Within rev-vdW-DF2, NbV₃Se₆Te₂ (P3m1) is found to have a density of states within about 0.4 eV of the Fermi energy of 0.605 states/eV per atom, a near-EF spin polarization of -12.90 % and a highest spin magnetic moment among all atomic sites of 0.907 Bohr magnetons.

cobalt(II) chloride (P3̄m1) was studied in r2SCAN+rVV10, where its net magnetic moment μ equals 1.00 μ_B/atom.

HfV2WO10 (P4) (at 10 GPa) was studied in SCAN, where its computed lowest direct bandgap equals 1.191 eV.

Within DFT (r2SCAN), intermetallic NaSrHgBi (F4̄3m) (-4.5% biaxial strain in the (001) plane) is found to have a CBM effective mass of 0.27 m_e.

Within PET-OMat-S (machine-learned potential), strontium peroxide (Pnma) (+1.5% biaxial strain in the (010) plane) is found to have a volume per atom of 18.2 Å^3/atom. Experimentally, unstrained SrO2 (I4/mmm) has a volume of 13.76 Å³/atom (diffraction).

Within WC, Ti2CoPd2Si4 (P-3m1) is found to have a computed band gap of 0.00 eV.

Within HSE03, the cadmium magnesium telluride CdMg₃Te₄ (Pmm2) is found to have an optical absorption threshold at 10 per micron of 3.327 eV, a spectral reflectance at 589 nm of 19.50 %, a RI at 589 nm of 2.582, an imaginary part of the refractive index at 589 nm of 0.000, a RI at 193 nm of 2.130 and an imaginary part of the refractive index at 193 nm of 2.164.

Al4GaP3As2 (Cm) was studied in PET-MAD-S 1.6 (machine-learned potential), where its lowest optical phonon frequency at Γ (imaginary shown as negative) equals 79.87 1/cm.